Calculated properties

| Crystal | Space group | System | Method | Remark | Result | experiment |
|---|---|---|---|---|---|---|
| CuCd₂GaS₄ (copper cadmium gallium sulfide) | I4̄, tetragonal | - | HSE | - | calculated Eg^dir 1.83 eV; calculated Eg^SOC 1.82 eV | - |
| tin telluride | R3m, rhombohedral | - | HSE | - | calculated Eg^dir 0.49 eV; calculated Eg^SOC 0.35 eV | SnTe (Fm-3m): band gap = 0.18 eV; SnTe (rock salt, Fm-3m): band gap = 0.18 eV |
| ordered Mg₀.₂₅Cd₀.₅Zn₀.₂₅Te | I4̄, tetragonal | - | HSE | - | calculated Eg^dir 2.05 eV; density 5.13 g/cm³; decomposition energy (negative if stable) 6 meV atom⁻¹ | - |
| Sc₃VO₆ (scandium vanadium oxide) | Ia3̄, cubic | - | HSE | - | calculated Eg^dir 3.17 eV | - |
| MgBeSn₂As₄ (magnesium beryllium tin arsenide) | I4̄, tetragonal | - | HSE | - | calculated Eg^dir 1.27 eV; calculated Eg^SOC 1.15 eV | - |
| ordered Mg₀.₇₅Zn₀.₂₅Se | P4̄3m, cubic | - | HSE | - | calculated Eg^dir 3.26 eV; calculated Eg^SOC 3.12 eV | - |
| Ca3Hf2O7 | Ccce | - | HSE | - | calculated Eg^dir 5.64 eV | - |
| DyBiBr₆ (dysprosium bismuth bromide) | R3, rhombohedral | - | HSE | 4f levels left out | calculated Eg^dir 4.60 eV | - |
| Bi3ScO6 | R-3 | - | HSE | - | calculated Eg^dir 3.61 eV; calculated Eg^SOC 3.20 eV | - |
| As₂FeO₆ | P3̄1m, trigonal | - | HSE | - | calculated Eg^dir 2.70 eV; density 5.49 g/cm³; decomposition energy (negative if stable) 14 meV atom⁻¹ | - |
| ordered AlSb₀.₅As₀.₅ | I4̄2d, tetragonal | - | HSE | - | calculated Eg^dir 1.83 eV | - |
| VTe₄ (vanadium telluride) | P4/mcc, tetragonal | - | HSE | - | calculated Eg^dir 0.64 eV | - |
| Ag₄O₃₂S₈SbY₃ | Cm, monoclinic | NSP calculation | r2SCANh | - | calculated Eg^dir 4.98 eV; density 3.78 g/cm³ | - |
| Ba₂Sn₃O₈ (barium tin oxide) | C2/m, monoclinic | - | HSEsol | - | calculated Eg^dir 4.50 eV; density 6.16 g/cm³; decomposition energy (negative if stable) 45 meV atom⁻¹ | - |
| Sr₄RhSn₁₁O₁₆ (strontium rhodium tin oxide) | P1, triclinic | - | HSE | - | calculated Eg^dir 1.79 eV | - |
| RbLi3Se2 | C2/m | - | r2SCAN+rVV10 | - | calculated Eg^dir 3.18 eV | - |
| Ag₂S₃SeSnZn | Cm, monoclinic | - | HSE | - | calculated Eg^dir 1.12 eV; calculated Eg^SOC 1.11 eV | - |
| silver sulfide | Cmcm, orthorhombic | - | HSE | - | calculated Eg^dir 2.26 eV; calculated Eg^SOC 2.08 eV | Ag2S (P21/c): band gap = 1.14 eV |
| indium sulfide | R3̄c, rhombohedral | - | HSE | - | calculated Eg^dir 1.63 eV; calculated Eg^SOC 1.40 eV | In2S3 (β, I41/amd): band gap = 2.1 eV (indirect); In2S3 (β, tetragonal, spinel type, I41/amd): smallest direct gap = 2.03 eV |
| Ba₃Al₃N₅ (barium aluminum nitride) | P1̄, triclinic | - | HSE | - | calculated Eg^dir 2.99 eV; calculated Eg^SOC 2.83 eV; density 5.28 g/cm³; decomposition energy (negative if stable) 37 meV atom⁻¹ | - |
| BaHf(BO3)2 | R-3c | - | HSE | - | calculated Eg^dir 6.59 eV; calculated Eg^SOC 6.59 eV | - |
| Ba₄Nb₂O₉ (barium niobium oxide) | P6̄2m, hexagonal | - | HSE | - | calculated Eg^dir 4.92 eV; calculated Eg^SOC 4.91 eV | - |
| AgMg₂AlSe₄ (silver magnesium aluminum selenide) | I4̄2m, tetragonal | - | HSE | - | calculated Eg^dir 2.91 eV | - |
| ordered Hg₀.₅Cd₀.₅O | C2/m, monoclinic | - | HSE | - | calculated Eg^dir 1.99 eV; calculated Eg^SOC 2.00 eV | - |